First-principles data

Calculations on Ba4PbO5 [I4] with hybrid DFT (HSE06) yield a frequency of the lowest Γ-point optical mode (negative values denote imaginary frequencies) of -78.45 cm^-1. With DFT (r2SCAN), we obtain for Ca2Ga4SO7 [R3m] a frequency of the lowest Γ-point optical mode (negative values denote imaginary frequencies) of 36.73 cm^-1, an average high-frequency dielectric constant of 4.136, a static refractive index n(0) averaged over directions of 2.034 and a double refraction (ne − no) of 0.027. Calculations on BaEuRu2Ir2Ge4 [C222] with hybrid DFT (HSE06) yield a ΔEf of -0.69 eV atom⁻¹. Calculations on VRuIr6 [P4/mmm] with DFT (r2SCAN) yield a mean atomic volume of 13.9 Å³/atom. Calculations on Cd3HgS3Te [Pc] with DFT-PBEsol yield an effective mass of electrons of 0.07 m_e. Calculations on Pb2CrSbO6 [C2/m] with DFT-PBEsol yield a frequency of the lowest Γ-point optical mode (negative values denote imaginary frequencies) of 45.48 cm^-1. Calculations on Sb4AlNAs4 [I-4] (on the lattice of Sb4GaNAs4) with MACE-MPA-0 (machine-learned potential) (remark: doubtful: it relaxed to a cell whose proportions differ from the given one's by over 8%; without LO-TO splitting) yield a highest optical phonon frequency at Γ of 311 cm^-1. Calculations on Mo2Sn3Pb [Fmm2] with HSEsol yield a mean atomic volume of 20.4 Å³/atom. With HSE06+D3, we obtain for N [C2221] (at a pressure of 3 GPa) (remark: without LO-TO splitting) a highest optical phonon frequency at Γ of 2565 cm^-1. Experimentally, N2 (Pa-3) at ambient pressure has a highest zone-centre phonon of 2328 cm⁻¹ (Raman). With PET-MAD-S 1.6 (machine-learned potential), we obtain for TaNbWC2 [P2/m] an incompressibility of 264 GPa. Calculations on Pd2CuGa [P4/mmm] with hybrid DFT (HSE06) yield an incompressibility of 158 GPa. With DFT-PBEsol, we obtain for ZnInGe3 [Cm] a frequency of the lowest Γ-point optical mode (negative values denote imaginary frequencies) of 39.04 cm^-1.